HSE06 predicts that Sr2BeO3 in Cmce has a calculated Eg^dir of 5.64 eV.

HSE06 gives ordered Cd0.5Zn0.5SnAs2 in I-4 a calculated Eg^dir of 0.45 eV and a calculated energy gap including spin-orbit interaction of 0.32 eV.

HSE06 gives LiAlMo2O8 (lithium aluminum molybdate) in P-1 a calculated Eg^dir of 5.06 eV.

HSE06 predicts that YNbO2(SeO3)2 in Cmce has a calculated Eg^dir of 3.86 eV.

HSE06 gives CdAlSbS in Pca21 a calculated Eg^dir of 1.93 eV.

HSE06 gives Sr2ZnS3 in Pnma a calculated Eg^dir of 3.34 eV.

Measurements on GaTe (P63/mmc) find a smallest direct gap of 1.45 eV (film, optical transmission). HSE06 gives GaTe in R-3m a calculated Eg^dir of 1.25 eV.

HSE06+D3 gives SbSe2 in C2/m a calculated Eg^dir of 1.05 eV, a calculated energy gap including spin-orbit interaction of 0.95 eV, a ρ of 6.17 g cm⁻³ and an energy above the convex hull of competing phases of -1 meV/atom.